Computed values

VMn (Pm-3m, #221) by vdW-DF-cx -> calculated band gap 0.0 eV
W2Mo3 (R-3m), at 2.5 GPa by rSCAN -> calculated band gap 0.0 eV
ordered Sc0.5Ga0.5N (R-3m, #166) by WC -> calculated band gap 1.4 eV
cubic AlN (F-43m, #216) by DFT (LDA) -> calculated band gap 3.2 eV; vs experiment: band gap 5.34 eV (zinc blende, indirect)
ordered Sn0.5Si2.5N4 (Pm, #6), fixed GeSi5N8 cell by DFT-PBEsol -> calculated band gap 3.1 eV
ordered Sr0.5Ca0.5HfO3 (P4/mmm, #123) by HSE06@PBE -> calculated band gap 5.5 eV
MnSe (Pmc21, #26), uniaxial strain ε = -2% along [100] by DFT (LDA) (remark: doubtful) -> calculated band gap 0.8 eV; vs experiment: unstrained MnSe (NaCl type, Fm-3m): band gap 2.5 eV
cubic Ba2BiTaO6 (Fm-3m) by TASK -> calculated band gap 3.5 eV; vs experiment: Ba2BiTaO6 (R-3): band gap 3.2 eV (film, 40 nm, optical absorption)
InScAl2N4 (P3m1), +2% biaxial strain in the (10-10) plane, other dimensions held by DFT-HSE06 -> calculated band gap 2.5 eV
FeNi2O4 (Fd-3m, #227), -1.5% equibiaxial strain in (001) by DFT-PBE (remark: doubtful) -> calculated band gap 0.0 eV
lanarkite (Pb2SO5) by HSE06@PBE -> calculated band gap 4.3 eV
ordered Sn0.5Ge0.5Sb2Te4, two-dimensional crystal, uniaxial strain ε_yy = -0.8%, y in-plane and ⊥ shortest lattice vector by PBE+D3(BJ) -> calculated band gap 0.2 eV
Mg6ZnO7 (R-3m, #166) by LAK -> calculated band gap 4.3 eV
YIn2GaO6 (R3, #146) by mBJ -> calculated band gap 4.1 eV
ordered Ge0.5Sn0.5O (P4mm, #99) by DFT (LDA) -> calculated band gap 0.4 eV
Pb2SiN4 (I-42d) by HSE06@PBE -> calculated band gap 0.5 eV
marcasite-type RuAs2 (Pnnm) by GW (G₀W₀@PBEsol) -> calculated band gap 0.7 eV; vs experiment: band gap 0.8 eV
GeCS4 (I-4) by PBE0@PBE -> calculated band gap 3.4 eV
ordered KTa0.5Nb0.5O3 (P4/mmm, #123), uniaxial strain ε = -2.4% along [001] by DFT-PBEsol -> calculated band gap 1.5 eV; vs experiment: unstrained KTa0.5Nb0.5O3 (alloy): band gap 3.6 eV
Ta2NbC3 (P-3m1, #164), at 3 GPa by DFT (LDA) -> calculated band gap 0.0 eV
BaAg2SnTe4 (Cmm2), at 4 GPa by HSEsol (remark: doubtful: the step to a band edge, which was taken from another method's bands, may not hold here) -> calculated band gap 0.5 eV
Cr3Si-type Nb3Pt, +2% equibiaxial strain in (001) by DFT-r2SCAN -> calculated band gap 0.0 eV; vs experiment: unstrained Nb3Pt (A15, Pm-3n): band gap 0 eV (a metal, no gap)
MgSn5O6 (P4mm, #99), +3% equibiaxial strain in (001) by rSCAN -> calculated band gap 1.2 eV
rock-salt CsF, +4.5% equibiaxial strain in (001) by DFT (LDA) -> calculated band gap 5.0 eV; vs experiment: unstrained CsF (Fm-3m): band gap 10.0 eV
Pb2AlTaO6 (P4/mmm) by HSE06@PBE -> calculated band gap 3.0 eV
Ga2AlSb3 (I-4m2, #119) by DFT (LDA) -> calculated band gap 0.4 eV
IrCu (P-6m2, #187), +2.25% equibiaxial strain in (0001) by DFT-r2SCAN -> calculated band gap 0.0 eV
ordered Sn0.5Ge0.5Bi2Te4, two-dimensional crystal, uniaxial strain ε_yy = +0.75%, y in-plane and ⊥ shortest lattice vector by DFT-PBE -> calculated band gap 0.6 eV
TiSnS2Se2, sheet, on the lattice of HfSnS2Se2 by HSE03 -> calculated band gap 0.3 eV
Ba2TiSnO6 (Fm-3m, #225), -2.4% equibiaxial strain in (001) by GLLB-SC -> calculated band gap 5.5 eV
ordered Hf0.5Zr0.5Se2 (I-4m2, #119), uniaxial strain ε = -1.5% along [001] by HSEsol (remark: doubtful: the step to a band edge, which was taken from another method's bands, may not hold here) -> calculated band gap 0.4 eV
ordered ZnIn0.5Al1.5O4 (Cm, #8), uniaxial strain ε = +2% along [100] by HSE06@PBE -> calculated band gap 3.8 eV